| compound | space group | theory | remark | theoretical E_gap [eV] | experimental value |
|---|---|---|---|---|---|
| BiInSe3 | Cmc21 | DFT-HSE06 | - | 1.49 | BiInSe3 (alloy, R-3m): band gap = 0.85 eV (film, optical) |
| ReBeSr2N4 | P21/m | DFT-HSE06 | - | 0.00 | - |
| Gd6C2O3N | C2/m | DFT-HSE06 | - | 0.00 | - |
| MnSr2TlCl8 | P2/m | DFT-HSE06 | - | 1.01 | - |
| PbRbAs | P3m1 | DFT-HSE06 | - | 0.66 | - |
| PaAg2Cs2Te4 | C222 | DFT-HSE06 | - | 2.41 | - |
| Mo4P7O24 | P-1 | DFT-HSE06 | - | 1.19 | - |
| CsTmZnSe3 | Cmcm | DFT-HSE06 | 4f levels left out | 3.07 | - |